Experimentally, unstrained AgAlS2 (I-42d) has a band gap of 3.13 eV (single crystal, room-temperature gap). Within B3PW91, trigonal AgAlS2 (silver aluminum disulfide) (space group P3m1) (under uniaxial strain of +0.5% in the [11-20] direction) is found to have a calculated band gap of 3.12 eV.
Within TM, tetragonal intermetallic Ir5Ni3 (space group I-4m2) ((001)-plane biaxial strain: -1.6%) is found to have a N(E) within ~0.2 eV of EF of 1.520 states/eV per atom.
Within PBEsol+DMFT, BaRuN3 (space group Pmc21) is found to have a largest long-lived d-shell local moment in the paramagnetic state of 0.099 μB, a max. d-shell μ_inst of 1.539 μB and a quasi-particle mass in units of the bare band mass of 1.120.
Within SevenNet-0 (machine-learned potential), bixbyite-type dinickel trioxide is found to have an atomic volume of 9.9 Å3/atom.
tetragonal PbAg2S2 (lead silver sulfide) (space group I4_1/amd) was studied in hybrid DFT (HSE06), where its atomic volume equals 23.9 Å3/atom.
tetragonal Li2BaAsP (space group I4mm) was studied in PET-MAD-S 1.6 (machine-learned potential), where its formation energy from the elements equals -1.04 eV/atom.
Within DFT (LDA), Ta4IrCd3 (space group Pmmm) is found to have a calculated band gap of 0.00 eV.
orthorhombic intermetallic CaMg2Ir (space group Cmcm) ((001)-plane biaxial strain: -1%) was studied in SCAN+rVV10, where its N(E) within ~0.2 eV of EF equals 0.391 states/eV per atom.
Within PBEsol+SOC, Mg2Sc2Au (space group I4/mmm) is found to have a N(E) within ~0.2 eV of EF of 0.981 states/eV per atom.
Within DFT (PBEsol), cubic SnO2 (stannic oxide) (space group Fd-3m) (remark: doubtful) is found to have a hole effective mass (harmonic mean over directions) of 3.389 m_e.
rhombohedral intermetallic Mg2Fe3Al (space group R-3m) was studied in DFT (PBEsol) (remark: without LO-TO splitting), where its highest optical phonon frequency at Γ equals 417 cm-1.
trigonal SnNbMoS6 (tin niobium molybdenum sulfide) (space group P3m1) was studied in SOGGA, where its N(E) within ~0.2 eV of EF equals 0.374 states/eV per atom.